Computed values

Compound & Space group & Case & Theory & Remark & Result & measured \\
\hline
NbS2Cl2 & C2/m & -2.4% uniaxial strain along [100] & PBE+D3(BJ) & - & atomic volume 20.7 Å³ per atom & unstrained NbS2Cl2 (C2/m): volume = 21.90 Å³/atom (diffraction) \\
Hf3TiN4 & Imm2, #44 & - & PET-OMat-S (machine-learned potential) & - & formation energy per atom -1.73 eV/atom & - \\
InBP2 & R3m, #160 & ε_biax = -1.2% in the (0001) plane & GGA-PBE & - & mean density of states in a window of roughly ±0.2 eV centred on EF 0.091 states/eV per atom; E_strain 2.809 meV/atom; mean biaxial stress (tension positive) -1.737 GPa & - \\
SnSiO4 & I-4m2, #119 & - & GW (G0W0 from PBE) & - & computed lowest direct band-gap energy E_dir 4.860 eV & - \\
CuPt-ordered Ga2PAs & R3m, #160 & - & PBE+D3(BJ) & - & atomic volume 21.6 Å³ per atom & - \\
In2GaSeS3 & P3m1, #156 & at 3 GPa & PBE+D3(BJ) & - & computed band-gap energy 0.00 eV & - \\
AlBN2 & P3m1 & -3% uniaxial strain along [11-20], other dimensions held & GW (G0W0 from PBE) & - & computed band-gap energy 5.28 eV & - \\
defect pyrochlore silver tantalate & - & ε_biax = +2.4% in the (110) plane & HSE & - & computed band-gap energy 2.36 eV & - \\
RbLiTa2O6 & R32, #155 & - & GGA-PBE & - & formation energy per atom -2.55 eV/atom & - \\
Ru2Cl5Br & Amm2, #38 & +3% (001) biaxial strain, out-of-plane dimension fixed & rev-vdW-DF2 & doubtful & E_strain 9.725 meV/atom & - \\
Mg4As2O9 & P-3, #147 & P-3 site ordering, fraction of unlike pairs = 25% & GGA-PBE & - & formation energy per atom -1.72 eV/atom & - \\
RuNi & P4/mmm, #123 & using the RuIr cell parameters & GGA-PBEsol & - & frequency of the lowest Γ-point optical mode (negative values denote imaginary frequencies) 128.5 1/cm & - \\